DFT results

We ran r²SCAN on WMoIrCoCu4 (Amm2) (+0.5% biaxial strain in the (001) plane) and found that its volume per atom is 13.0 Å3/atom. When GaAlNP (P3m1) (-3% biaxial strain in the (0001) plane) is calculated with LDA, the volume per atom is 14.0 Å3/atom. We ran WC on AlMgSi (P4/nmm) and found that its volume per atom is 18.1 Å3/atom. When tetragonal Ruddlesden-Popper Hf₂Sr₃O₇ (+2% uniaxial strain parallel to [110]) is calculated with GGA-PBEsol, the volume per atom is 14.6 Å3/atom. Experiment gives unstrained TiH2 (Fm-3m) a volume of 7.25 Å³/atom (diffraction). When fluorite-type TiH₂ (+1.2% uniaxial strain parallel to [111]) is calculated with r²SCAN, the volume per atom is 7.1 Å3/atom. When BaCs (C2/m) (-0.5% uniaxial strain parallel to [010]) is calculated with GGA-PBEsol, the volume per atom is 76.4 Å3/atom. When V₂Pd₄Si₃ (Amm2) is calculated with GGA-PBE, the volume per atom is 14.3 Å3/atom. When TiWRuAl2 (I4mm) (+1% uniaxial strain along [100]) is calculated with MACE-MPA-0 (machine-learned potential), the volume per atom is 15.0 Å3/atom. We ran PET-MAD-S 1.6 (machine-learned potential) on TiHfGeSi₃ (C2) ((001) plane strained biaxially by +1.2%) and found that its volume per atom is 15.8 Å3/atom. When MgBrI (P3m1) (-1.6% uniaxial strain parallel to [112̄0]) is calculated with PET-MAD-S 1.6+D3(BJ) (machine-learned potential), the volume per atom is 29.8 Å3/atom. We ran PET-OMat-S (machine-learned potential) on Ga₂Sr (P6/mmm) and found that its volume per atom is 26.4 Å3/atom. When VTi₆SiC₄ (P6̄m2) is calculated with r²SCAN, the volume per atom is 12.3 Å3/atom.